formula, symmetry, system, theory, remark, magnetic moment per atom [μ_B/atom], observed
MnHgSeTe, P3m1, -, rev-vdW-DF2, not the ground state, 1.23, -
Fe2Co5, -, "thin film exposing the (100) face, about 8 Å thick ({310} on the underlying cubic axes), with Ru for the outermost Fe", PBE, -, 1.81, -
Nb3V3Ga2, R32, -, PBE, doubtful, 0.12, -
Heusler MnNi2Ge, Fm-3m, "(110) surface, 6.1 Å film", PBEsol, -, 1.08, -
CoPt3Ni2, P4/mmm, "(110) surface, 3.8 Å film", LDA, -, 0.80, -
Fe2AsPTe6, -, ultrathin sheet, SCAN, -, 0.29, -
Fe3Co, Cmmm, -, LDA, -, 2.23, "Fe0.75Co0.25 (alloy, Im-3m): saturation moment per atom 2.45 μB (magnetization)"
LaGdPt2Bi2, P-4m2, -, PBEsol, -, 1.17, -
Mn3Sn, P6_3/mmc, "(0001) surface, 8.6 Å film", optB86b-vdW, -, 1.72, -
VSe2, P-3m1, -, r2SCAN, not the ground state, 0.34, -
MnCoPdNi, Pmm2, "(110) surface, 8.5 Å film", PBEsol, -, 1.61, -
Fe2CuNi, P4/mmm, -, PBE, -, 1.50, -
Co2PtAl, Pmmm, -, revPBE, -, 0.65, -
NiFe, C2/m, -, PBE, -, 1.58, "Fe0.5Ni0.5 (alloy, Fm-3m): saturation moment per atom 1.65 μB (magnetisation)"
LiMgFe4O8, F-43m, -, r2SCAN, not the ground state, 1.36, -
hexagonal close-packed Ni, -, -, WC, -, 0.61, "Ni (fcc, Fm-3m): saturation moment per atom 0.61 μB (0 K)"
Co, Fm-3m, "(111) surface, 22.1 Å film", PBE, -, 1.64, -
EuAg4Au, Cmmm, -, PBE, -, 1.19, -
KFe2As2, I4/mmm, "(101) surface, 3.6 Å film", PBEsol, -, 0.87, -
Co3Pd, Imm2, "(100) surface, 6.4 Å film", PBEsol, -, 1.46, -
NiCu, -, "thin film exposing the (100) face, about 8 Å thick ({111} on the underlying cubic axes), with Pd for the outermost Cu", WC, doubtful, 0.30, -
CoNiAl2, P4/mmm, "(110) surface, 6.1 Å film", PBE, -, 0.05, -
Fe3NiB4, Pmn21, -, PBEsol, -, 0.29, -
VSnO4, Cmmm, "(100) surface, 13.0 Å film", PBEsol, -, 0.17, -
Co2Pd, Immm, -, vdW-DF, -, 1.25, -
monoclinic CrCl3, -, "ultrathin sheet, 2 layers", rSCAN, -, 0.75, -
WMn2B4, Immm, "(010) surface, 7.7 Å film", PBE, -, 0.57, -
CaMnSi, P4/nmm, -, PBE+D2, -, 0.66, -
K2MnTe2, Ibam, -, HSE06, -, 1.00, -
VTaO4, I-4m2, "(100) surface, 7.7 Å film", PBEsol, -, 0.33, -
1T-CrTe2, -, -, r2SCAN+rVV10, -, 0.85, saturation moment per atom 0.7 μB (magnetisation)
MnFe2O4, Fd-3m, -, PBEsol, doubtful, 1.00, "saturation moment per atom 0.657 μB (spinel, 0 K)"